HISS run on (11-20) YAgS2 surface (P3m1, No. 156), t_film = 10.0 Å finished: calculated bandgap energy = 3.61 eV
DFT-PBEsol run on (001) HfGe surface (Cmcm, No. 63), t_film = 9.6 Å finished: calculated bandgap energy = 0.00 eV; vs lab value: bulk HfGe (Pnma): band gap = 0 eV (metallic, no gap)
OFR2 run on TiTaRu2Al4 (P4mm, No. 99) finished: calculated bandgap energy = 0.00 eV
DFT-r2SCAN run on Ni3Cu2 (R-3m), (10-11) surface, 4.3 Å film finished: calculated bandgap energy = 0.00 eV
DFT-r2SCAN run on MnFeCo20Ni2 (Amm2, No. 38) finished: calculated bandgap energy = 0.00 eV
DFT-HSE06 run on La3Rh2In3 (C2/m, No. 12) finished: calculated bandgap energy = 0.00 eV
DFT-HSE06 run on Fe5Rh3 (Im-3m) finished: calculated bandgap energy = 0.00 eV
optB88-vdW run on Zr5TiZn4 (P4/mmm), (110) surface, 6.9 Å film finished: calculated bandgap energy = 0.00 eV
HSE03 run on ZrNb2Mo2 (Cmcm), (001) surface, 9.3 Å film finished: calculated bandgap energy = 0.00 eV
DFT-HSE06 run on Zr2ZnAl, thin (100)-oriented layer, ~11 Å thick ({110} of the parent tetragonal lattice), outermost Al replaced by Tl finished: calculated bandgap energy = 0.00 eV
HSE06@PBE run on (0001) α-quartz SiO2 surface, t_film = 5.5 Å finished: calculated bandgap energy = 5.50 eV; vs lab value: bulk SiO2 (hexagonal, P3121): band gap = 8.9 eV (direct)
HISS run on NbAu2 (P6/mmm, No. 191) finished: calculated bandgap energy = 0.00 eV
r2SCAN+SOC run on Ba2Cd (I4/mmm), (110) surface, 14.8 Å film finished: calculated bandgap energy = 0.00 eV
MS-PBEl run on IrNi3Se8 (P-3m1), sheet, 2 layers finished: calculated bandgap energy = 0.00 eV
DFT-r2SCAN run on (100) SrZnO2 surface (Pnma, No. 62), t_film = 11.6 Å (remark: doubtful: the cells may differ in a second way, such as a distortion that only some of them made, so their differences needn't come from the stated change) finished: calculated bandgap energy = 1.48 eV; vs lab value: SrZnO2 (Pnma): band gap = 3.95 eV (nanostructure, optical absorption edge)
DFT-HSE06 run on tellurobismuthite (Bi2Te3), two-dimensional crystal, 3L finished: calculated bandgap energy = 0.93 eV; vs lab value: Bi2Te3 (R-3m): band gap = 0.1 eV (film, 2 layers, Scanning tunnelling spectroscopy)
DFT-r2SCAN run on (10-10) UOs2 surface (P63/mmc, No. 194), t_film = 4.7 Å finished: calculated bandgap energy = 0.00 eV
DFT-HSE06 run on (110) cubic elpasolite Cs2KInCl6 surface, t_film = 7.7 Å finished: calculated bandgap energy = 4.97 eV
r2SCAN+SOC run on ordered Ba0.5Sr0.5F (R-3m, No. 166) finished: calculated bandgap energy = 0.00 eV
DFT-HSE06 run on KLiSe (P4/nmm, No. 129) finished: calculated bandgap energy = 3.67 eV
DFT-PBEsol run on ScZr3O (Pm-3m, No. 221) finished: calculated bandgap energy = 0.00 eV
HSEsol run on Sc4As3Se (Pm-3m, No. 221) finished: calculated bandgap energy = 0.00 eV
DFT-r2SCAN run on (010) Na6CdGe2 surface (C2/m, No. 12), t_film = 5.2 Å finished: calculated bandgap energy = 0.00 eV
HSE12s run on Na2PdH6 (Fm-3m, No. 225) finished: calculated bandgap energy = 3.92 eV